Computed values

1. cubic MgScPtZn (space group F4̄3m): DFT-r2SCAN (remark: without LO-TO splitting) top optical phonon 275 cm-1
2. rhombohedral Zn₆SeTe₅ (space group R3): DFT-PBEsol (remark: without LO-TO splitting) top optical phonon 198 cm-1
3. N (space group P63/mmc), at 1 GPa: HSE06+D3 (remark: without LO-TO splitting) top optical phonon 2562 cm-1; vs observed: N2 (Pa-3) at ambient pressure: highest zone-centre phonon 2328 cm⁻¹ (Raman)
4. rhombohedral Zn₅SSe₂Te₂ (space group R3m): PET-OMAD-S+D3(BJ) (machine-learned potential) (remark: without LO-TO splitting) top optical phonon 325 cm-1
5. rhombohedral ZrMo₄ (space group R3̄m): DFT-PBEsol (remark: without LO-TO splitting) top optical phonon 250 cm-1
6. orthorhombic Y₂Au₂Ga (space group Cmmm): DFT-HSE06 (remark: without LO-TO splitting) top optical phonon 172 cm-1
7. BaAu2Sn2 (space group I4/mmm): MACE-MPA-0 (machine-learned potential) (remark: without LO-TO splitting) top optical phonon 116 cm-1
8. YBi3O4Se2 (space group Amm2), +0.5% biaxial strain in the (001) plane: DFT-PBEsol (remark: without LO-TO splitting) top optical phonon 515 cm-1
9. orthorhombic TiO₃ (space group Cmcm): rVV10 (remark: without LO-TO splitting) top optical phonon 920 cm-1
10. tetragonal Ba₂Lu₂O₅ (space group P4/mmm), at 8 GPa: DFT-PBEsol (remark: without LO-TO splitting) top optical phonon 785 cm-1
11. RhPt2Sn (space group P4/mmm): PET-OMat-S (machine-learned potential) (remark: without LO-TO splitting) top optical phonon 184 cm-1
12. Mg2GeO4 (space group Fd-3m), -1.5% uniaxial strain along [001]: BLYP (remark: without LO-TO splitting) top optical phonon 707 cm-1; vs observed: unstrained Mg2GeO4 (Fd-3m): highest zone-centre phonon 777 cm⁻¹ (powder, Raman)
13. monoclinic Li₂HgSiS₂Se₂ (space group C2): B3LYP+SOC (remark: without LO-TO splitting) top optical phonon 499 cm-1
14. cubic TaMo₂ (space group Fd3̄m): HISS (remark: without LO-TO splitting) top optical phonon 378 cm-1
15. V6WPt (space group I4/mmm): DFT-HSE06 (remark: without LO-TO splitting) top optical phonon 341 cm-1
16. Ta2NiIrPt2Zn2 (space group C222), +1.6% biaxial strain in the (001) plane, other dimensions held: CHGNet 0.3.0 (machine-learned potential) (remark: without LO-TO splitting) top optical phonon 146 cm-1